Computed values

r²SCAN gives Ca3Mg3Al10Te20 in R3 a V/N of 33 Å^3/atom. r²SCAN+rVV10 predicts that Ag1 As2 Cd2 Se6 Tl1 in I-42m, no. 121 has a V/N of 27 Å^3/atom. r²SCAN+rVV10 predicts that Mg1 O6 Sn2 Sr1 in R-3, no. 148 has a V/N of 13 Å^3/atom. r²SCAN+rVV10 predicts that Ag2 F3 Nb3 O7 in Cc, no. 9 has a V/N of 13 Å^3/atom. r²SCAN predicts that Gd1 O6 V3 in C2/m, no. 12 has a V/N of 12 Å^3/atom. r²SCAN+U gives Al1 Fe1 Li2 O4 in Pc, no. 7 a V/N of 11 Å^3/atom. r²SCAN+rVV10 predicts that TlAlS2 in C2/c has a V/N of 24 Å^3/atom. r²SCAN predicts that TlIn3Ga4N8 in P-4 has a V/N of 14 Å^3/atom. r²SCAN predicts that NaW3CN3 in P-3m1 has a V/N of 11 Å^3/atom. r²SCAN gives Au3 Ca1 Cu1 Lu3 Si4 in P6<sub>3</sub>/mmc, no. 194 a V/N of 20 Å^3/atom. r²SCAN gives AlSi12C12NH in P-3m1 a V/N of 10 Å^3/atom. r²SCAN+U gives I2 Ni1 O6 in Pa-3, no. 205 a V/N of 16 Å^3/atom. r²SCAN+rVV10 predicts that Mg4Zn2As2Te3 in P63/mmc has a V/N of 23 Å^3/atom. r²SCAN predicts that Cu1 Hf1 Hg1 Na1 O4 in P2/c, no. 13 has a V/N of 15 Å^3/atom. r²SCAN gives Li2Mg3Mo5N10 in R3m a V/N of 10 Å^3/atom. Experimentally, MnAlGe (P4/nmm) has a volume of 15.15 Å³/atom (diffraction). r²SCAN gives C38-type MnAlGe a V/N of 15 Å^3/atom.